Simulation summary

- V2CAl (R-3m): SG4 atomic volume 11.9 Å3/atom
- KLiSe₆At₂ (R3): PET-MAD-S 1.6 (machine-learned potential) atomic volume 38.4 Å3/atom
- BaMgSbH (P3m1): optB88-vdW calculated Eg^dir 2.288 eV
- BaSr₂La₃N₃O₃ (Cm): PBEsol (remark: doubtful: it relaxed to a cell whose proportions differ from the given one's by over 8%) B0 100 GPa
- Ga₄PAs₂Sb (R3m): HSE06+D3(BJ) calculated bandgap 0.44 eV
- MoPtAl₂ (P4/mmm), -3% biaxial strain in the (001) plane, other dimensions held: HSE06 (remark: without LO-TO splitting) highest-frequency Γ mode without LO–TO splitting 386 cm-1
- delafossite ScCuO₂ (R3̄m), -1.6% uniaxial strain along [1-100]: rVV10 calculated bandgap 2.20 eV [experiment: unstrained ScCuO2 (3-layer polytype, R-3m): optical gap 3.88 eV (powder, UV-vis absorption spectra)]
- CsPbBr₂Cl (Cmc2₁): r²SCAN CBM effective mass 0.61 m_e
- VMn₂Al (I4/mmm): PBEsol (remark: doubtful) density of electronic states g(E) within roughly 0.4 eV on either side of the Fermi level 0.698 states/eV per atom, spin polarization around the Fermi energy -73.22 %, highest zone-center phonon frequency of the computed cell 391.8 cm-1, largest local magnetic moment (spin contribution) 1.327 μB [experiment: VMn2Al (L21, Fm-3m): ordered moment 1.5 μB (for Mn, 298 K, neutron powder diffraction)]
- CaHfP (P4/nmm): PBEsol density of electronic states g(E) within roughly 0.2 eV on either side of the Fermi level 0.367 states/eV per atom, VRH shear modulus G 49.29 GPa, E_Hill 122.7 GPa, stiffness matrix element C11 145.6 GPa, stiffness matrix element C12 84.42 GPa, stiffness matrix element C13 35.06 GPa
- SrCa2Bi2 (P-3m1): PBEsol Debye temperature ΘD from the average sound velocity 170.3 K
- Li₃LaSb₂ (P3̄m1): LDA (remark: doubtful: the gap is so narrow that the bands may be crossed or inverted) calculated bandgap 0.08 eV
- Fe₂Co₃Pd (P4mm), on the lattice of Fe2Co3Ni: HSE06 (remark: doubtful: the cell isn't fully relaxed) density of electronic states g(E) within roughly 0.2 eV on either side of the Fermi level 0.378 states/eV per atom, spin polarization around the Fermi energy -39.28 %, largest local magnetic moment (spin contribution) 3.240 μB
- TiNi₂Sn (Fm3̄m): r²SCAN E_form -0.43 eV per atom [experiment: formation enthalpy -187 kJ/mol (298 K, direct reaction calorimetry)]
- ScGeSe₃ (Cmc2₁), -0.5% biaxial strain in the (010) plane: r2SCAN+rVV10 (remark: without LO-TO splitting) highest-frequency Γ mode without LO–TO splitting 286 cm-1
- NaSrP (F-43m): r²SCAN orientation-averaged phonon thermal conductivity at 300 K 5.227 W/(m K), mean phonon thermal conductivity κph at 300 K, excluding phonon-isotope scattering 5.236 W/(m K)